## TaAlO4 (P-4m2, No. 115), P = 4 GPa
r2SCANh results
calculated band gap Eg: 4.29 eV

## ZrHfSrBaO6 (Pmmm, No. 47)
DFT-PBE results
electron effective mass m*: 0.50 mₑ

## SnSSe, sheet, -2% biaxial strain in its plane
CHGNet 0.3.0 (machine-learned potential) results
strain-induced change in total energy: 3.025 meV atom⁻¹
mean in-plane 2D stress (positive = tensile): -0.631 N/m

## BiVSe4 (P-6m2)
DFT-r2SCAN results
magnetic moment per atom: 0.18 μB per atom

## SnSiO4 (P-3m1)
DFT (LDA) results
electron effective mass m*: 0.47 mₑ

## NbWSrTlO6 (F-43m, No. 216)
DFT-PBE results
ΔHf: -2.27 eV/atom

## T2-Mo5B2Si
vdW-DF2 results
density of states N(E) averaged over approximately EF ± 0.4 eV: 0.646 states/eV per atom

## FeLiS2 (P-3m1, No. 164)
DFT (LDA) results
density: 3.933 g/cm³
avg. NN distance rNN: 2.315 Å
length of lattice vector a: 3.341 Å
c: 5.542 Å
mean distance d_avg of the 6 nearest atoms from the Fe site: 2.248 Å

## cubic perovskite RbZnF3 (Pm-3m), +1.5% biaxial strain in the (111) plane
SevenNet-l3i5 (machine-learned potential) results
average volume per atom: 14.9 Å³ per atom
measured: unstrained RbZnF3 (P63/mmc): volume 14.50 Å³/atom (diffraction)

## BiInTa2Se8 (P2), at 1.5 GPa
MACE-MPA-0+D3(BJ) (machine-learned potential) results
average volume per atom: 23.8 Å³ per atom

## BiTeI, sheet, +2% biaxial strain in its plane
MACE-MPA-0 (machine-learned potential) results
remark: without LO-TO splitting
highest Γ-point phonon frequency: 146 cm-1

## AlGaInP3 (P3m1, No. 156)
DFT-PBEsol results
ΔHf: -0.37 eV/atom

## Co3Mn2O8 (Cmce, No. 64)
PBE+U results
maximum local spin moment: 4.280 Bohr magnetons

## ordered Hf0.75Zr0.25O2 (I-42m, No. 121)
HSE06@PBE results
calculated band gap Eg: 6.41 eV

## ordered Sc0.625Al0.375N (Pm, No. 6), (001) in-plane biaxial strain of -1.6%
DFT-PBE results
length of lattice vector a: 5.275 Å
b: 3.040 Å
c: 10.27 Å
density: 4.274 g/cm³
avg. NN distance rNN: 2.123 Å
minimum distance from Al to its nearest neighbors: 2.031 Å

## K2Se (Fm-3m), on the lattice of K2Te
DFT-r2SCAN results
avg. NN distance rNN: 3.544 Å
mean distance d_avg of the 8 nearest atoms from the Se site: 3.544 Å